Calculated properties

The (11$\bar{2}$0) facet of Ba$_{2}$AgAuBi$_{2}$ [P$\bar{6}$m2] (thickness t = 5.0 Å) was studied in GGA-PBE, where its calculated minimum direct band gap equals 0.716 eV.
The (11$\bar{2}$0) facet of MgInAlO$_{4}$ [R3m] (thickness t = 6.6 Å) was studied in GGA-PBE, where its calculated minimum direct band gap equals 1.881 eV.
Experimentally, ZrO2 (tetragonal, P42/nmc) has a smallest direct gap of 5.87 eV (film, nanostructure, 5 nm layers in Al2O3 nanolaminate, Al2O3 absorption subtracted, optical transmission and reflection). Within HSE06@PBE, the (100) facet of t-ZrO$_{2}$ (thickness t = 10.8 Å) is found to have a calculated minimum direct band gap of 5.401 eV.
Within HSE06@PBE, a nanosheet of W$_{2}$MoS$_{5}$Se [Cm] (2 layers thick) is found to have a calculated minimum direct band gap of 2.196 eV.
ZnSn$_{2}$O$_{5}$ [Cmcm] was studied in PBEsol+U, where its calculated minimum direct band gap equals 1.341 eV.
The (11$\bar{2}$0) facet of InGaAlAs$_{3}$ [P3m1] (thickness t = 8.2 Å) was studied in LDA, where its calculated minimum direct band gap equals 1.347 eV.
As measured, bulk SrS (NaCl structure, Fm-3m) has a smallest direct gap of 4.83 eV (2 K, at X). The (110) facet of NaCl-type SrS (thickness t = 12.8 Å) was studied in LDA, where its calculated minimum direct band gap equals 2.056 eV.
Within HSE, the (010) facet of CdV$_{2}$O$_{6}$ [C2/m] (thickness t = 7.2 Å) is found to have a calculated minimum direct band gap of 4.360 eV.
Experimentally, bulk InN (wurtzite, P63mc) has a band gap of 0.7 eV (298 K, approximate). The (11-20) surface of wurtzite InN [P63mc] (5.4 Å film) was studied in r²SCAN, where its calculated minimum direct band gap equals 0.556 eV.
In experiments on InTe (P63/mmc), the band gap is 1.8 eV (film, 2 layers, scanning tunnelling spectroscopy). Within HSE06@PBE, a nanosheet of InTe [P6$_{3}$/mmc] (1-layer-thick film) is found to have a calculated minimum direct band gap of 2.266 eV.
In experiments on bulk HfO2 (monoclinic, P21/c), the smallest direct gap is 5.61 eV (powder, 300 K, diffuse reflectance). The (001) facet of rutile HfO$_{2}$ (thickness t = 8.0 Å) was studied in HSE06@PBE, where its calculated minimum direct band gap equals 4.811 eV.
Experimentally, SiO2 (P42/mnm) has an optical gap of 8.75 eV (single crystal, 290 K, optical absorption threshold). Within HSE06@PBE, SiO$_{2}$ [Cc] is found to have a calculated minimum direct band gap of 7.424 eV.
As measured, RuGe0.5Si0.5 (alloy, P213) has a band gap of 0.2 eV (electrical transport). ordered RuGe$_{0.5}$Si$_{0.5}$ [P2$_{1}$] was studied in GGA-PBEsol, where its calculated minimum direct band gap equals 0.278 eV.
Experiment gives bulk As2Se3 (phase not stated) a smallest direct gap of 2.2 eV (single crystal, optical absorption and photoconduction). A nanosheet of As$_{2}$Se$_{3}$ [C2/m] (1-layer-thick film) was studied in LDA, where its calculated minimum direct band gap equals 0.866 eV.
Within LDA, the (11-20) surface of ZnSiN2 [R3m] (7.6 Å film) is found to have a calculated minimum direct band gap of 1.339 eV.
The (010) surface of In2SnSiO7 [Cm] (13.3 Å film) was studied in GGA-PBEsol, where its calculated minimum direct band gap equals 2.020 eV.